crystal; symmetry; system; experiment; method; remark; result
Ba₃CaTa₂O₉ (barium calcium tantalate); P3̄m1, #164; [11̄00]–[112̄0] shear strain: +1.5%; -; PBEsol; without LO-TO splitting; ω_max(Γ) 822 cm⁻¹
YGe₂NbO₈; I4̄, #82; -; -; LDA; -; calculated smallest valence-to-conduction band gap at the same k-point 2.912 eV
4H-ZnS; P63mc; -; volume 19.81 Å³/atom (4-layer polytype, diffraction); HSE06; -; average volume per atom 20.0 Å3/atom
YTeO; Cmce, #64; -; -; PBEsol; -; ΔEf -2.32 eV per atom
LaPdP; I4₁md, #109; -; -; optB88-vdW; -; ΔEf -1.31 eV per atom
Ca₂O₂Cl₃; C2/m, #12; -; -; PBEsol; -; Debye temperature ΘD from the average sound velocity 235.4 K
Sc₅AgS₈; F4̄3m, #216; -; -; LDA; -; calculated band-gap energy 1.18 eV
SrRuHgH6; R3m; -; -; r²SCAN; -; ΔEf -0.24 eV per atom
Sr₃CaZn₂N₃Cl₃; Cm, #8; -; -; HSE06; doubtful: it includes the strain energy of another functional's geometry; mixing energy relative to SrCaNCl and SrZnNCl in the R3m structure -55.75 meV per atom
La₄In₂O; I4/mmm, #139; -; -; HSE03; -; calculated band-gap energy 0.00 eV
AgC₂N₃ (silver dicyanamide); Pnma, #62; uniaxial strain ε = -2% along [001]; AgC2N3 (Pnma): a = 16.133, b = 3.612, c = 5.983 Å (diffraction, on the paper's own axes); r²SCAN; -; "unit-cell edge length a 16.10 Å; lattice parameter b 3.577 Å; unit cell dimension c 6.084 Å; crystal density 3.297 g/cc; mean distance to the closest neighbouring atom 1.339 Å; minimum first-shell coordination distance d_min of C 1.167 Å"
fcc aluminum; -; -; bulk modulus 70 GPa (approximate); PBEsol; -; bulk modulus B 82 GPa
LiRuF₆; P312, #149; -; -; r²SCAN; -; me* 5.95 m₀
ZrTi₂N₃; P4/mmm, #123; -; -; r2SCAN+rVV10; -; ΔEf -1.96 eV per atom
MnIrPtAl; F4̄3m, #216; -; -; MACE-MPA-0 (machine-learned potential); -; average volume per atom 14.4 Å3/atom
LiCu₃; Pm3̄m, #221; -; -; PET-OMAD-S (machine-learned potential); -; average volume per atom 11.4 Å3/atom
HfTe; I4₁md, #109; -; -; LDA; -; average volume per atom 22.4 Å3/atom
AlSnGe2C3N; Pm; -; -; RPA@r2SCAN; -; mixing energy relative to AlSn₃C₃N and AlGe₃C₃N in the Pm structure 48.35 meV per atom
Ca₂Cu₂BiAs; P6̄m2, #187; -; -; r2SCAN+D3(BJ); -; average volume per atom 21.8 Å3/atom
W₄NiGaC₂; P6̄m2, #187; -; -; MS1; -; average volume per atom 12.8 Å3/atom
KCdSbCl6; P312; -; -; SevenNet-0+D3(BJ) (machine-learned potential); -; "elastic tensor component C44 7.18 GPa; Poisson's ratio (Voigt–Reuss–Hill average) 0.390; polycrystalline longitudinal sound velocity 2.901 km s⁻¹; polycrystalline shear wave velocity 1.233 km s⁻¹; Debye temperature ΘD from the average sound velocity 133.5 K"
MgZnGeO₄; Cmc2₁, #36; -; -; PBEsol; -; "ε∞ (isotropic average) 4.261; static refractive index n(0) averaged over directions 2.064"
Sr₂BeP₂; Cmc2₁, #36; -; -; PBEsol; -; bulk modulus B 49 GPa
TiNi4; I4/m; -; -; SevenNet-l3i5 (machine-learned potential); -; ΔEf -0.41 eV per atom